Calculated properties

| compound | symmetry | observed | functional | remark | formation energy per atom [eV atom⁻¹] |
|---|---|---|---|---|---|
| hexagonal Laves phase TaCr2 | - | TaCr2 (cubic, Fd-3m): formation enthalpy -27 kJ/mol (298 K) | DFT (r2SCAN) | - | 0.07 |
| marcasite-type RuSb2 | Pnnm | formation enthalpy -0.1741 eV/atom (powder, high-temperature direct synthesis calorimetry) | LAK | doubtful: it includes the strain energy of another functional's geometry | -0.23 |
| AuInSe2 | No. 160 | - | DFT (LDA) | doubtful: it includes the strain energy of another functional's geometry | -0.21 |
| WMoS2Se2 | No. 6 | - | PET-MAD-S 1.6+D3(BJ) (machine-learned potential) | - | -0.86 |
| InGaAlP3 | No. 8 | - | PET-OMat-S (machine-learned potential) | - | -0.42 |
| HfNbC2 | No. 123 | - | SevenNet-0 (machine-learned potential) | - | -0.80 |
| VS2 | P-3m1 | - | SevenNet-l3i5 (machine-learned potential) | doubtful: it includes the strain energy of another functional's geometry | -0.82 |
| CoCuSi2 | Pmn21 | - | DFT-PBE | - | -0.21 |
| GeSc2Se2Te2 | No. 44 | - | rVV10 | doubtful: it includes the strain energy of another functional's geometry | -0.95 |
| Ta6CN2 | No. 162 | - | DFT-PBE | - | -0.82 |
| Nb2MoN3 | No. 63 | - | r2SCAN+D3(BJ)-ATM | doubtful: it includes the strain energy of another functional's geometry | -1.01 |
| Nb2AsP | No. 44 | - | PET-OMAD-S (machine-learned potential) | - | -0.92 |
| CdInGaSe4 | No. 82 | - | DFT-PBE | - | -0.61 |
| MoSeTe | No. 62 | - | r2SCAN+D3(BJ)-ATM | - | -0.52 |
| tetragonal Fe2As | No. 129 | - | MACE-MPA-0 (machine-learned potential) | - | -0.05 |
| CaHfS3 | No. 62 | - | DFT-PBE | doubtful: it includes the strain energy of another functional's geometry | -1.84 |